Simulation summary

Calculations on YMgNS [P4/mmm] with GGA-PBEsol yield an incompressibility of 113 GPa. Calculations on ScNbP2 [R3m] with r²SCAN yield an electronic DOS in a window of about ±0.2 eV centered on the Fermi energy of 0.073 states/eV per atom. With HLE17, we obtain for rocksalt sodium fluoride [Fm-3m] (under biaxial strain of +3% in the (111) plane) a calculated band gap of 8.21 eV. Measurements on unstrained NaF (NaCl structure, Fm-3m) find a band gap of 11.6 eV. Calculations on NaAgF6 [R-3] (+1% uniaxial strain along [1-100]) with r2SCAN+rVV10 yield a calculated direct gap E_g,dir of 1.986 eV. With PET-OMat-S (machine-learned potential), we obtain for LuTeH [P-6m2] an incompressibility of 84 GPa. With HSE, we obtain for Zr3Ir6Fe2Co intermetallic [C2/m] (remark: doubtful: the cell isn't fully relaxed) an electronic DOS in a window of about ±0.4 eV centered on the Fermi energy of 0.287 states/eV per atom, a spin polarization near the Fermi level of -57.22 %, a maximum site-projected spin moment of 3.588 μ_B and an excess enthalpy over a mechanical mixture of P4/mmm ZrIr2Co and P4/mmm ZrIr2Fe of -93.84 meV atom⁻¹. With optPBE-vdW, we obtain for the strontium yttrium gold oxide Sr2YAuO6 [Fm-3m] (remark: doubtful) a conduction-band effective mass of 0.48 mₑ. Calculations on LiTiPdTl [F-43m] with AM05 yield a hole effective mass m_h* harmonically averaged over directions of 0.959 mₑ. With HSE, we obtain for Al4InAs2Sb3 [Cm] (+2% uniaxial strain parallel to [010]) a volume of 27.8 Å3/atom. With GGA-PBEsol, we obtain for KCsSe6At2 [R3] a conduction-band effective mass of 0.52 mₑ. Calculations on LiLuNiSn intermetallic [F-43m] (under biaxial strain of -2% in the (001) plane) with GGA-PBEsol yield a total energy per atom referenced to zero strain of 8.070 meV atom⁻¹ and an average in-plane stress (tensile positive) of -3.946 GPa. With r²SCAN, we obtain for LaNi4In [F-43m] a formation energy of -0.26 eV/atom. With GGA-PBEsol, we obtain for trigonal silver dicyanamide (AgC2N3) (+1% uniaxial strain parallel to [1-100]) (remark: without LO-TO splitting) a highest phonon wavenumber at q = 0 (without LO–TO splitting) of 2376 cm-1. Calculations on cubic sodium antimonide (under biaxial strain of +0.75% in the (001) plane) with N12-SX yield a calculated band gap of 0.89 eV. Experimentally, unstrained Na3Sb (α, P63/mmc) has a band gap of 1.1 eV. With TPSS, we obtain for L10 NiFe [P4/mmm] (+3% uniaxial strain along [100], other dimensions held) a magnetic moment of 1.65 μB/atom. In the lab, unstrained Fe0.5Ni0.5 (alloy, Fm-3m) shows a saturation moment per atom of 1.65 μB (magnetisation). Calculations on Sn4Fe2RuIrSr2 [C222] (using the Sr2IrRuFe2Ge4 cell parameters) with GGA-PBEsol yield a calculated band gap of 0.00 eV. Calculations on the magnesium zirconium antimonide MgZrSb [P4/nmm] with DFT-LDA yield an electronic DOS in a window of about ±0.2 eV centered on the Fermi energy of 0.269 states/eV per atom. Calculations on BaMgS2O8 [R-3] with SevenNet-0+D3(BJ) (machine-learned potential) yield an incompressibility of 56 GPa. With r²SCAN, we obtain for Sr2BaGa [P4mm] a mass density of 3.585 g/cm3, a ⟨d_NN⟩ of 3.577 Å, a lattice parameter a of 4.091 Å, a unit-cell parameter c of 10.58 Å and a mean Ga-site bond distance (CN = 8) of 3.435 Å. With PET-OMat-S (machine-learned potential), we obtain for ZnMg3S2Te2 [R3m] a polycrystalline shear modulus in the Voigt-Reuss-Hill approximation of 15.44 GPa, a VRH Young's modulus of 41.41 GPa, an elastic stiffness c11 of 71.46 GPa, an elastic stiffness c12 of 32.25 GPa, an elastic stiffness c13 of 26.65 GPa and an elastic stiffness c33 of 75.83 GPa. With GFN1-xTB (tight binding), we obtain for CuPt-ordered AlInP2 [R3m] (+1% uniaxial strain parallel to [0001]) a volume of 23.9 Å3/atom. Calculations on Al2InNP2 [I-4m2] with r²SCAN yield a formation energy of -0.60 eV/atom. Calculations on the palladium zinc phosphide Pd5ZnP [P4/mmm] with r²SCAN yield a formation energy of -0.52 eV/atom. Calculations on K2NiF4-type C2S with r2SCAN+D3(BJ) yield a low-frequency dielectric constant of 14.2. Calculations on SnHgCuLiS4 [I-4] with r²SCAN (remark: without LO-TO splitting) yield a highest phonon wavenumber at q = 0 (without LO–TO splitting) of 376 cm-1. With HSE, we obtain for Cd3Pb2STe4 [R3m] a calculated band gap of 1.59 eV. With GGA-PBEsol, we obtain for the lithium cadmium indium sulfide LiCd2InS4 [I-42m] a low-frequency dielectric constant of 8.9. With GGA-PBEsol, we obtain for the calcium cadmium copper oxide CaCdCu4O6 [Pmm2] (+3% biaxial strain in (100), no Poisson relaxation) (remark: without LO-TO splitting) a highest phonon wavenumber at q = 0 (without LO–TO splitting) of 594 cm-1. Calculations on BiHgOTe [Cmme] (at a pressure of 1.5 GPa) with MACE-MPA-0 (machine-learned potential) (remark: without LO-TO splitting) yield a highest phonon wavenumber at q = 0 (without LO–TO splitting) of 369 cm-1. With PET-MAD-S 1.6 (machine-learned potential), we obtain for TiSiTa2C4 [P2/m] a formation energy of -0.35 eV/atom. Calculations on LaIr3Pt2 [P6/mmm] with r²SCAN yield an elastic stiffness c33 of 441.5 GPa, an elastic stiffness c44 of 104.7 GPa, a Poisson's ratio (Hill) of 0.313, a polycrystalline longitudinal sound velocity of 4.587 km s⁻¹, a polycrystalline shear wave velocity of 2.395 km s⁻¹ and a Θ_D (elastic) of 303.7 K. With GGA-PBEsol, we obtain for Ga4CdP4Se [R3m] (+1% strain along the [0001] axis, no transverse cell relaxation) (remark: doubtful) an average electronic part of the relative permittivity of 10.50 and a directionally averaged long-wavelength refractive index of 3.241.